{"compound": "rock-salt indium nitride", "measured": "InN (wurtzite, P63mc): band gap = 0.7 eV (298 K, approximate)", "method": "HSE06", "theoretical smallest direct gap [eV]": 1.885}
{"compound": "rock-salt lithium fluoride", "system": "(001) surface, film 17.6 angstroms in thickness", "measured": "bulk LiF (NaCl structure, Fm-3m): band gap = 13.6 eV", "method": "PBE+D3(BJ)", "theoretical smallest direct gap [eV]": 7.351}
{"compound": "TiGe2O6", "space_group": "C2", "system": "(001) surface, film 17.3 angstroms in thickness", "method": "HSEsol", "theoretical smallest direct gap [eV]": 5.514}
{"compound": "In2CTe", "space_group": "R3m", "system": "(11-20) surface, film 8.0 angstroms in thickness", "method": "PBEsol", "theoretical smallest direct gap [eV]": 0.693}
{"compound": "Rb2CO3", "space_group": "P63/mcm", "system": "(10-11) surface, 6.1 Å film", "method": "PBE0@PBE", "theoretical smallest direct gap [eV]": 4.499}
{"compound": "ScAlN2", "space_group": "P4/mmm", "system": "(110) surface, 8.7 Å film", "method": "PBEsol", "theoretical smallest direct gap [eV]": 1.318}
{"compound": "Mo2SSe3", "space_group": "C2/m", "method": "LDA", "theoretical smallest direct gap [eV]": 1.200}
{"compound": "delafossite AgAlO2", "space_group": "R-3m", "system": "(11-20) surface, 7.3 Å film", "method": "HSE06@PBE", "theoretical smallest direct gap [eV]": 2.667}
{"compound": "magnesium metasilicate ilmenite", "measured": "MgSiO3 (enstatite, Pbca): band gap = 8.8 eV (300 K, normal-incidence specular reflectance)", "method": "HSE06@PBE", "theoretical smallest direct gap [eV]": 8.502}
{"compound": "YScN2", "system": "thin film exposing the (110) face, approximately 10 Å thick, {100} in cubic notation, with gallium replacing the outermost yttrium", "method": "PBEsol", "theoretical smallest direct gap [eV]": 0.239}
{"compound": "MgCdHgTe3", "space_group": "Imm2", "method": "HSE06@PBE", "theoretical smallest direct gap [eV]": 1.321}
{"compound": "alpha-magnesium chloride", "system": "2D sheet, thickness of 2 layers", "measured": "bulk MgCl2 (R-3m): band gap = 7.5 eV (estimated from Cl K X-ray emission and absorption spectra)", "method": "HSE06@PBE", "theoretical smallest direct gap [eV]": 7.334}
{"compound": "ScSb3SeTe5", "space_group": "Cm", "system": "sheet, 1 layer", "method": "PBE+D3(BJ)", "theoretical smallest direct gap [eV]": 0.880}
{"compound": "aluminum monoselenide (AlSe)", "space_group": "C2/m", "method": "rev-vdW-DF2", "theoretical smallest direct gap [eV]": 2.134}
{"compound": "PbZrS3", "space_group": "Pnma", "method": "HSE06@PBE", "theoretical smallest direct gap [eV]": 1.872}
{"compound": "CdTeMoO6", "space_group": "P-421m", "system": "2D sheet, 1-layer", "measured": "bulk CdTeMoO6 (tetragonal, P-421m): band gap = 3.59 eV", "method": "HSE06@PBE", "theoretical smallest direct gap [eV]": 4.835}
{"compound": "Zn2AsBr", "space_group": "R3m", "method": "HSE06", "theoretical smallest direct gap [eV]": 0.282}
{"compound": "InAlO3", "space_group": "Cc", "system": "(010) surface, film 12.3 angstroms in thickness", "method": "PBEsol", "theoretical smallest direct gap [eV]": 2.004}
{"compound": "3C-gallium phosphide", "system": "(110) surface, film 3.9 angstroms in thickness", "measured": "bulk GaP (F-43m): smallest direct gap = 2.77 eV (E0 transition)", "method": "GLLB-SC", "theoretical smallest direct gap [eV]": 3.210}
{"compound": "2H-molybdenum ditelluride", "space_group": "P63/mmc", "system": "2D sheet, thickness of 3 layers", "measured": "bulk MoTe2 (P63/mmc): smallest direct gap = 1.06 eV (spectroscopic ellipsometry)", "method": "PBE0@PBE", "theoretical smallest direct gap [eV]": 2.227}
{"compound": "anti-Ruddlesden–Popper Ca4As2O", "space_group": "I4/mmm", "system": "(100) surface, film 9.0 angstroms in thickness", "method": "r2SCAN+rVV10", "theoretical smallest direct gap [eV]": 0.876}
{"compound": "Sr2CaF6", "space_group": "P-3m1", "system": "(11-20) surface, film 5.9 angstroms in thickness", "method": "HSE06@PBE", "theoretical smallest direct gap [eV]": 7.283}
{"compound": "alpha-copper indium diselenide", "system": "(110) surface, film 8.3 angstroms in thickness", "measured": "bulk CuInSe2 (I-42d): band gap = 1.01 eV", "method": "PBEsol", "theoretical smallest direct gap [eV]": 0.594}
{"compound": "MgSnSSe", "space_group": "R3m", "system": "(11-20) surface, film 7.8 angstroms in thickness", "method": "HSEsol", "theoretical smallest direct gap [eV]": 1.957}
{"compound": "InGaSeTe", "space_group": "R3m", "system": "2D sheet, 1-layer", "method": "HSE06@PBE", "theoretical smallest direct gap [eV]": 2.435}
{"compound": "α-tungsten trioxide", "space_group": "P4/ncc", "system": "(100) surface, film 7.9 angstroms in thickness", "measured": "bulk WO3 (P21/c): smallest direct gap = 3.5 eV (direct optical gap, photoelectrochemical)", "method": "PBEsol", "theoretical smallest direct gap [eV]": 1.920}
{"compound": "Pb7S6Se", "space_group": "C2/m", "system": "(100) surface, 8.6 Å film", "method": "PBEsol", "theoretical smallest direct gap [eV]": 0.691}
{"compound": "Ga2AlAs2Sb", "space_group": "Imm2", "system": "(010) surface, film 8.3 angstroms in thickness", "method": "HSEsol", "theoretical smallest direct gap [eV]": 1.646}
{"compound": "In2AsSb", "space_group": "P3m1", "system": "(11-20) surface, film 9.0 angstroms in thickness", "measured": "InAs0.50Sb0.50 (alloy, zinc blende, F-43m): band gap = 0.11 eV (film, 5 K, magneto-infrared transmission)", "method": "HSE06", "theoretical smallest direct gap [eV]": 1.434}
{"compound": "SnO2", "space_group": "P3121", "measured": "SnO2 (P42/mnm): band gap = 3.6 eV (0 K)", "method": "HSE06@PBE", "theoretical smallest direct gap [eV]": 3.291}
{"compound": "BaTe", "system": "(110) film, about 10 Å thick, with Cd for the outermost Ba", "method": "PBE0@PBE", "theoretical smallest direct gap [eV]": 1.573}
{"compound": "rock-salt lead sulfide", "system": "(110) surface, film 10.6 angstroms in thickness", "measured": "bulk PbS (rocksalt, Fm-3m): smallest direct gap = 0.41 eV (300 K, direct)", "method": "r2SCAN", "theoretical smallest direct gap [eV]": 0.282}